First-principles data

crystal	symmetry	functional	remark	result	lab value
KAgHfCl$_{6}$	P-31c, #163	r2SCAN+rVV10	-	hydrostatic pressure coefficient of the energy gap -61.8 meV/GPa; calculated band gap volume deformation potential 0.96 eV; calculated derivative of the smallest direct gap with respect to ln V 0.96 eV; bulk modulus of elasticity 15.5 GPa	-
Mg$_{2}$ScCr$_{3}$S$_{8}$	R-3m, #166	r2SCAN	-	hydrostatic pressure coefficient of the energy gap 1.7 meV/GPa; calculated band gap volume deformation potential -0.14 eV; calculated derivative of the smallest direct gap with respect to ln V -0.10 eV; d ln μ/d ln V of the magnetic moment μ 0.36; bulk modulus of elasticity 83.4 GPa	-
BaVO$_{3}$Cl	Pnma, #62	r2SCAN	-	hydrostatic pressure coefficient of the energy gap -47.2 meV/GPa; calculated band gap volume deformation potential 2.61 eV; calculated derivative of the smallest direct gap with respect to ln V 2.34 eV; bulk modulus of elasticity 55.2 GPa	-
CrS$_{6}$F$_{2}$	C2/m, #12	r2SCAN+rVV10	-	hydrostatic pressure coefficient of the energy gap -89.6 meV/GPa; calculated band gap volume deformation potential 2.51 eV; calculated derivative of the smallest direct gap with respect to ln V 2.11 eV; d ln μ/d ln V of the magnetic moment μ 0.06; bulk modulus of elasticity 28.0 GPa	-
BaCaSi	P4/nmm	r2SCAN	-	hydrostatic pressure coefficient of the energy gap -74.1 meV/GPa; calculated band gap volume deformation potential 2.37 eV; calculated derivative of the smallest direct gap with respect to ln V 2.37 eV; bulk modulus of elasticity 32.0 GPa	-
Tl$_{2}$Ca$_{3}$O$_{6}$	Pbam, #55	r2SCAN	-	hydrostatic pressure coefficient of the energy gap 8.7 meV/GPa; calculated band gap volume deformation potential -0.98 eV; calculated derivative of the smallest direct gap with respect to ln V -0.98 eV; bulk modulus of elasticity 112 GPa	-
Sr2Fe2As2N	C2/m	r2SCAN	-	hydrostatic pressure coefficient of the energy gap -36.1 meV/GPa; calculated band gap volume deformation potential 2.26 eV; calculated derivative of the smallest direct gap with respect to ln V 2.30 eV; d ln μ/d ln V of the magnetic moment μ 0.42; bulk modulus of elasticity 62.6 GPa	-
LiAs	P21/c	r2SCAN	-	hydrostatic pressure coefficient of the energy gap -33.5 meV/GPa; calculated band gap volume deformation potential 1.09 eV; calculated derivative of the smallest direct gap with respect to ln V 1.03 eV; bulk modulus of elasticity 32.5 GPa	-
Ca$_{2}$MoO$_{4}$	Pbca, #61	r2SCAN+U	-	hydrostatic pressure coefficient of the energy gap -6.3 meV/GPa; calculated band gap volume deformation potential 0.90 eV; calculated derivative of the smallest direct gap with respect to ln V 0.69 eV; d ln μ/d ln V of the magnetic moment μ 0.33; bulk modulus of elasticity 142 GPa	-
rosiaite-type PbSb$_{2}$O$_{6}$	-	r2SCAN	-	hydrostatic pressure coefficient of the energy gap -17.8 meV/GPa; calculated band gap volume deformation potential 1.67 eV; calculated derivative of the smallest direct gap with respect to ln V 1.41 eV; bulk modulus of elasticity 93.8 GPa	-
Sn$_{3}$Se$_{2}$S$_{2}$	C2/m, #12	r2SCAN+rVV10	-	hydrostatic pressure coefficient of the energy gap -37.7 meV/GPa; calculated band gap volume deformation potential 0.78 eV; calculated derivative of the smallest direct gap with respect to ln V -0.01 eV; bulk modulus of elasticity 20.8 GPa	-
Ba2Ni(PO4)2	P21/c	r2SCAN+U	-	hydrostatic pressure coefficient of the energy gap 45.3 meV/GPa; calculated band gap volume deformation potential -3.59 eV; calculated derivative of the smallest direct gap with respect to ln V -3.59 eV; d ln μ/d ln V of the magnetic moment μ -0.01; bulk modulus of elasticity 79.2 GPa	-
Zr$_{2}$FeNiSb$_{2}$	R3m, #160	r2SCAN	-	hydrostatic pressure coefficient of the energy gap 5.5 meV/GPa; calculated band gap volume deformation potential -0.77 eV; calculated derivative of the smallest direct gap with respect to ln V -0.73 eV; bulk modulus of elasticity 139 GPa	-
Al$_{3}$CrO$_{6}$	R3, #146	r2SCAN+U	-	hydrostatic pressure coefficient of the energy gap 11.8 meV/GPa; calculated band gap volume deformation potential -2.95 eV; calculated derivative of the smallest direct gap with respect to ln V -3.03 eV; d ln μ/d ln V of the magnetic moment μ 0.14; bulk modulus of elasticity 250 GPa	-
Zn$_{2}$NI	Pnma, #62	r2SCAN	-	hydrostatic pressure coefficient of the energy gap 67.3 meV/GPa; calculated band gap volume deformation potential -4.18 eV; calculated derivative of the smallest direct gap with respect to ln V -3.91 eV; bulk modulus of elasticity 62.1 GPa	-
cubic K2PtBr6	Fm-3m	r2SCAN+rVV10	-	hydrostatic pressure coefficient of the energy gap -116 meV/GPa; calculated band gap volume deformation potential 2.32 eV; calculated derivative of the smallest direct gap with respect to ln V 2.24 eV; bulk modulus of elasticity 19.9 GPa	bulk modulus 15.2 GPa (Brillouin scattering / ultrasonics)
C26H24N2O4	P-1	r2SCAN+rVV10	-	hydrostatic pressure coefficient of the energy gap -170 meV/GPa; calculated band gap volume deformation potential 2.00 eV; calculated derivative of the smallest direct gap with respect to ln V 2.00 eV; bulk modulus of elasticity 11.8 GPa	-
TiBO3	C2/c	r2SCAN+U	-	hydrostatic pressure coefficient of the energy gap -7.4 meV/GPa; calculated band gap volume deformation potential 1.36 eV; calculated derivative of the smallest direct gap with respect to ln V 0.99 eV; d ln μ/d ln V of the magnetic moment μ 0.15; bulk modulus of elasticity 183 GPa	-
pseudobrookite-type Sc$_{2}$TiO$_{5}$	-	r2SCAN	-	hydrostatic pressure coefficient of the energy gap 9.6 meV/GPa; calculated band gap volume deformation potential -1.69 eV; calculated derivative of the smallest direct gap with respect to ln V -1.81 eV; bulk modulus of elasticity 176 GPa	-
PrAl3Br12	P3121	r2SCAN+rVV10	4f levels left out	hydrostatic pressure coefficient of the energy gap 73.6 meV/GPa; calculated band gap volume deformation potential -0.71 eV; calculated derivative of the smallest direct gap with respect to ln V -0.70 eV; bulk modulus of elasticity 9.6 GPa	-
rhombohedral KZn2(BO3)Br2	R32	r2SCAN	-	hydrostatic pressure coefficient of the energy gap 61.4 meV/GPa; calculated band gap volume deformation potential -1.80 eV; calculated derivative of the smallest direct gap with respect to ln V -1.81 eV; bulk modulus of elasticity 29.3 GPa	-
Ca6NbO8	Fm-3m	r2SCAN	-	hydrostatic pressure coefficient of the energy gap -15.9 meV/GPa; calculated band gap volume deformation potential 1.74 eV; calculated derivative of the smallest direct gap with respect to ln V 1.14 eV; d ln μ/d ln V of the magnetic moment μ 0.15; bulk modulus of elasticity 110 GPa	-
ZnInGaS$_{4}$	I-4, #82	r2SCAN	-	hydrostatic pressure coefficient of the energy gap 60.2 meV/GPa; calculated band gap volume deformation potential -2.67 eV; calculated derivative of the smallest direct gap with respect to ln V -2.67 eV; bulk modulus of elasticity 44.4 GPa	-
Ca$_{3}$Hf$_{2}$ZrN$_{6}$	C2/m, #12	r2SCAN	-	hydrostatic pressure coefficient of the energy gap -9.7 meV/GPa; calculated band gap volume deformation potential 1.74 eV; calculated derivative of the smallest direct gap with respect to ln V 2.23 eV; bulk modulus of elasticity 179 GPa	-